CCSD(T)//ωB97X-D3(BJ) run on the gas-phase dissociative electron attachment e⁻ + TaOF2 → TaOF⁻ + F (remark: not checked against measurements) finished: thermodynamic threshold (T = 0 K) = 4.95 eV
HSE06 run on β-Si3N4 (P63/m), La on Si's site, with the pure elements as reservoirs (remark: a hybrid suits this metal reservoir poorly; not checked against measurements) finished: formation energy with the Fermi level at midgap = 3.53 eV, ground-state defect charge for E_F − E_V = E_g/2 = -1 e, formation energy E_f of the defect with charge 0 for a Fermi level at the top of the valence band = 4.59 eV, formation energy E_f of the defect with charge -1 for a Fermi level at the top of the valence band = 6.41 eV
HSE06 on r2SCAN geometries run on non-crystalline In–Ga–Zn oxide with [In]:[Ga]:[Zn] = 1:1:2, O atom (bonded to 1 In, 1 Ga and 1 Zn at 1.83 to 2.11 Å), defect-free, quenched sample 2 (remark: such values missed their lab check; a learned potential made the glass) finished: oxygen-17 quadrupolar coupling C_Q = 6.05 MHz
ωB97M-V/C-PCM//B3LYP-D4 run on the aqueous cleavage of the Si-N bond of Si(NH2)3-NHSi(NH2)3 (a cluster model of silicon nitride) by F⁻, 3 further explicit waters, etchant at 1 mol/L, associative path (remark: this method missed its lab check; ωB97M-V's Si-N barriers are far below those from measured etch rates) finished: ΔG‡(25 °C, largest rise from reactants or any earlier minimum) = 84.3 kJ mol⁻¹, base-10 logarithm of the per-bond Eyring rate in s⁻¹ at 25 °C and an etchant concentration of 1 mol L⁻¹ = -2.0
PBE0-D3(BJ) on r2SCAN+rVV10 geometries run on HfSiO₄ (amorphous), reaction Si-O + H2O → Si-OH + H-O of one molecule with one Si-O bond, at one 1.62 Å bond picked as typical, with the attacked Si bonded to 4 O, and the leaving O to 2 Si at an angle of 133° to the bond (remark: a learned potential made the glass) finished: computed HOMO–LUMO gap at Γ of the initial molecule-free cell = 6.57 eV, computed supercell band gap at Γ with the unreacted molecule nearby = 6.04 eV, computed zone-center band gap of the transition-state supercell = 6.41 eV, computed zone-centre energy gap of the cell at the product geometry = 6.55 eV
DD-RSH-CAM run on B-Ta₂O₅, substitutional tin on the tantalum site (SnTa) (remark: this method missed its lab check on levels) finished: emission linewidth at 300 K for electron capture by the 0 charge state = 0.81 eV
optB88-vdW//r2SCAN+rVV10 run on model ruthenium native oxide, disordered RuO₂ on Ru(0001), OH density 3.8 per nm², reaction aniline → NHPh* + H* (by N-H scission), 1.57 nm² cell (remark: r2SCAN+rVV10 missed its lab check on barriers; its electronic state is in doubt; one patch of a glass that a learned potential made) finished: energy barrier with respect to the adsorbed state = 1.22 eV, TS energy relative to separated reactants = -0.56 eV
r2SCAN+rVV10 run on wurtzite-structure GaN containing 8.33 at.% beryllium and 8.33 at.% titanium relative to total cations, stress-free, one quasi-random Ga40Be4Ti4N48 cell (remark: not checked against measurements) finished: clamped static relative permittivity perpendicular to the c axis = 10.42, κ_33 (static, fixed strain) = 12.20
r2SCAN+rVV10 run on silicon (100) surface, initially bare with p(2×2) buckled dimers, after adsorption of 6.8 × 10¹⁴ HF molecules/cm², reaction HF(g) → HF(surface, split or whole), 1.18 nm² cell (remark: this method missed its lab check on metals; a rebuilt layer, which a real surface needn't reach) finished: mean differential reaction energy over the range from zero to this coverage = -2.40 eV, ΔE_r averaged over the coverage interval starting at 5.1 nm⁻² and ending at this coverage = -1.49 eV
r2SCAN-D4//ωB97X-D3(BJ) run on electron-impact cracking of CF₃CH=CHF gas to F⁺ + CHFCHCF₂ + 2e⁻, parent molecule: (E)-1,3,3,3-tetrafluoropropene finished: thermodynamic threshold (T = 0 K) = 22.25 eV
PBEsol + Boltzmann transport with a constant mean free path run on NbRh (Pmma, #51), r2SCAN structure, axes b < c < a (remark: the same calculation in r2SCAN missed its lab check) finished: apparent charge-carrier density from the modulus of the mean Hall constant at 295 K = 6.04 ×10²² cm⁻³, Hall mobility μ_H at 295 K per nanometer of mean free path = 1.29 cm²/Vs
r2SCAN run on a-InGaZnO₄ model prepared by cooling at 270 K/ps, H atom (neighbours Zn at 1.79 Å (which has 4 O), In at 2.06 Å (4 O); nearest O at 2.43 and 2.52 Å) with the most spin in its sphere at interstitial H (charge 0; as H on metal; nearest metals Zn at 1.8 Å, In at 2.1 Å, In at 2.7 Å, Ga at 3.2 Å and In at 3.5 Å) (remark: a learned potential made the glass; the structure isn't a minimum in HSE06; this form is never the stable one in HSE06) finished: s-projected atomic spin population (PAW sphere) = 0.174 electrons
optB86b-vdW run on an antiparallel bilayer of PtSe2 in AbC AcB stacking, at +4% biaxial strain, sites lettered from the bottom, anions in capitals (remark: not checked against measurements; sensitive to the choice of valence shells) finished: vertical distance between the nearest atomic planes of adjacent layers = 2.679 Å
PBEsol run on In at the coincidence interface of Cu(111) with Ta-terminated trigonal Ta2N(0001), one solute atom per 0.72 nm², matched at 13:9 surface cells, rotated by 13.9°, Ta2N strained by -1.2% and -1.2% (remark: the same calculation in r2SCAN missed its lab check; an idealized interface, with no sites tried inside the Ta2N; the conductor would break within itself first) finished: ΔW_sep per solute atom (Rice-Wang), solute on the Ta₂N fracture surface, negative for embrittlement = -0.77 eV
harmonic transition-state theory on r2SCAN+rVV10//rev-vdW-DF2 run on the reaction MoO2F2* → MoOF2* + O* on Mo(110) (remark: the same calculation in rev-vdW-DF2 missed its lab check on barriers; it probably has a faster way to split) finished: log10 of the rate constant of the forward reaction in s⁻¹ at 200 °C = 10.8, log10 of the rate constant of the forward reaction in s⁻¹ at 300 °C = 11.2, log10 of the rate constant of the forward reaction in s⁻¹ at 400 °C = 11.4, log10(k_rev/s⁻¹) at 300 °C, per site at unit coverages = 7.0, log10 of the reactive uptake coefficient per gas-surface collision at T = 300 °C = 0.0
r2SCAN+rVV10 with PBEsol's Born charges and ε∞ run on anatase TiO2 with 2 In for Ti and 2 interstitial Li in 8 formula units, lowest arrangement found, stress-free, space group P1, the ideal anatase cell's axes a ≤ b, single domain at 0 K and fixed strain (remark: this method missed its lab check) finished: smallest principal component of the static permittivity tensor = 17.2, intermediate principal static relative permittivity = 27.3, max. principal static k-value = 36.9
r2SCAN run on Li2AgSn (F-43m) finished: unit-cell parameter a = 6.543 Å [observed: a = 6.552 Å (Li2EX series)]
PBEsol + Landauer transport run on substitutional Sn on Cu sites at the θ-CuAl₂ (101)[010] symmetric tilt boundary, 1.08 solute atoms per nm² (remark: the same calculation in r2SCAN missed its lab check on pure metals' clean boundaries; a lower structure of the clean boundary exists; may not be converged) finished: Δγ_GB (specific resistance change from the clean GB) = 0.093 fΩ m², RA = 0.730 fΩ m², mean electron reflection probability = 42.5 %, area-normalised Landauer conductance, G/A = 0.5816 ×10¹⁵ S/m²
HSE06 on r2SCAN geometries run on non-crystalline In–Ga–Zn oxide with [In]:[Ga]:[Zn] = 1:2:1, O atom (bonded to 2 In and 1 Ga; 3.80 Å from the defect) at an O vacancy holding one H (charge +1; as H on metal; the missing O was bonded to 1 In and 2 Ga; nearest metals Ga at 1.8 Å, In at 1.9 Å, Ga at 2.2 Å, Ga at 3.6 Å and Ga at 3.7 Å) (remark: such values missed their lab check; a learned potential made the glass; includes a lasting rearrangement of the glass) finished: oxygen-17 quadrupolar coupling C_Q = 5.23 MHz
rev-vdW-DF2 run on Al(C₂H₅)₃ adsorbed on the (100) facet of RuAl with Al as the terminating layer finished: ΔE_ZPE upon adsorption = 0.01 eV, net adsorbate charge (Bader partitioning of the electron density) = -0.41 e, work function shift on adsorption at 1 adsorbate per 1.07 nm² = -0.12 eV, top harmonic vibrational frequency of the adsorbed species = 2991 1/cm
PBE0-D3(BJ) run on gas-phase reaction Ti(NMe2)3(SMe) → Ti(NMe2)3 + SMe finished: interatomic distance from titanium to the sulfur atom of the leaving ligand in the reactant = 2.345 Å, summed Wiberg-Mayer bond order to the departing ligand = 0.84, relaxed force constant of the dissociating bond = 161 N/m, net Bader charge on the leaving group in the reactant = -0.60 e, ΔE_elec for dissociation into unrelaxed fragments = 363 kJ mol⁻¹
ωB97M-V//ωB97X-D3(BJ) run on gaseous MoCl4(OEt), name: tetrachloro(ethoxo)molybdenum finished: weight of Mo-centered 4d orbitals in the vertical-ionization hole orbital = 60 %, weight of Cl-centered 3p orbitals in the vertical-ionization hole orbital = 37 %, rms radius of the hole orbital for vertical ionization = 1.7 Å
r2SCAN run on amorphous ternary oxide containing gallium and zinc in a mole ratio of 5 to 1, Ga atom (with a share of the trapped electrons; neighbours O at 1.90, 1.90 and 1.96 Å; H at 1.86 Å; nearest metal Ga at 2.43 Å; 1.58 Å from the defect) at an O vacancy holding one H (charge -1; as H on metal; the missing O was bonded to 3 Ga; nearest metals Ga at 1.6 Å, Ga at 1.8 Å, Ga at 2.1 Å, Ga at 3.4 Å and Ga at 3.4 Å) (remark: a learned potential made the glass; metals trap two of the electrons, and in HSE06 such forms are almost never as stable as charge +1) finished: defect-induced increase in the s-electron population of the atom's sphere = 0.08
optB88-vdW//rev-vdW-DF2 run on CH₂C* → CHC* + H* step on ruthenium/silicon-terminated CsCl-type RuSi(110) (remark: the same calculation in rev-vdW-DF2 missed its lab check) finished: activation energy (E_a) relative to the adsorbed reactant state = 1.54 eV